| formula | symmetry | system | theory | remark | result | experimental value |
|---|---|---|---|---|---|---|
| ZnRh<sub>3</sub> | P6<sub>3</sub>/mmc, no. 194 | - | DFT-r2SCAN | - | intrinsic resistivity at 300 K 30.4 uOhm cm | - |
| NbGaBa<sub>2</sub>O<sub>6</sub> | Fm-3m, no. 225 | -3% biaxial strain in the (111) plane | DFT-PBEsol | without LO-TO splitting | highest-frequency Γ mode without LO–TO splitting 814 cm^-1 | - |
| AgLuFr<sub>2</sub>I<sub>3</sub>Br<sub>3</sub> | Fmm2, no. 42 | - | PET-MAD-S 1.6 (machine-learned potential) | - | maximum zone-centre vibrational frequency of the computational cell 161.0 cm^-1 | - |
| MgNi2Al | P63/mmc | - | DFT-r2SCAN | - | volume 13.8 Å3/atom | - |
| AuNaRb<sub>3</sub>ICl<sub>2</sub> | Pm, no. 6 | +2.25% shear strain between [100] and [010] | DFT-HSE06 | without LO-TO splitting | highest-frequency Γ mode without LO–TO splitting 142 cm^-1 | - |
| TiWS<sub>2</sub>Se<sub>2</sub> | R3m, no. 160 | - | rev-vdW-DF2 | doubtful: it includes the strain energy of another functional's geometry | E<sub>f</sub> -0.95 eV per atom | - |
| MoSn<sub>2</sub>S<sub>3</sub>Te<sub>3</sub> | P3m1, no. 156 | - | optB88-vdW | - | N(E) within ~0.2 eV of E<sub>F</sub> 0.621 states/eV per atom | - |
| γ′-Co<sub>3</sub>Ta | - | +1.6% biaxial strain in the (111) plane | DFT-HSE06 | - | volume 11.8 Å3/atom | unstrained Co3Ta (Pm-3m): volume 12.36 Å³/atom (diffraction) |